Simulation summary

crystal; symmetry; case; functional; result; measured
RbTh2(AsO4)3; C2/c; -; DD-RSH-CAM with spin-orbit coupling; computed band gap 8.22 eV; -
La3Dy3Cu2Si2S14; P3; -; r2SCAN+rVV10; mean atomic volume 21.0 A^3/atom; -
Ag2CdGeSe2S2; Fmm2; -; an optimally tuned hybrid with spin-orbit coupling; computed band gap 1.44 eV; -
La3Ni2Cu9(001) surface; Immm; nonmagnetic calculation; r²SCAN; surface formation energy 1.10 J/m2; -
Sr3Al2O3(BO3)2; P-3m1; -; r²SCAN; net spin moment 0.00 μ_B/atom; -
Zr8Ru7OsTe8; F-43m; -; r²SCAN; K0 152 GPa; -
Ca8As2S5; Cmc21; -; r²SCAN; mean atomic volume 25.0 A^3/atom; -
SiSe2 (silicon(IV) selenide); P21/c; -; the study of doping limits (r2SCAN+rVV10, against HSE06's band edges); CBM energy minus n-type Fermi-level pinning energy -0.35 eV; -
GdYGaHf3N3(001) surface; C2/m; -; r²SCAN; surface formation energy 1.71 J/m2; -
InGa2AlO6; Pna21; -; r²SCAN; "G 77 GPa; elastic modulus 202 GPa"; -
kesterite-type CZGeSe; -; -; r2SCAN+rVV10; net spin moment 0.00 μ_B/atom; -
Na3AlTe3; P21/c; -; r2SCAN+rVV10; mean atomic volume 30.6 A^3/atom; volume 31.50 Å³/atom (diffraction)
CaWMo2S4; P-1; -; r2SCAN+rVV10; computed Eg^dir 1.46 eV; -
K2ZrO3; C2/m; -; r²SCAN; mean atomic volume 15.4 A^3/atom; K2ZrO3 (Pnma): volume 18.20 Å³/atom (diffraction)
Bi4Ge3O12; I-43d; -; HSE; net spin moment 0.00 μ_B/atom; -
Cu2BeSiTe4(100) surface; I-4; -; r2SCAN+rVV10; surface formation energy 0.79 J/m2; -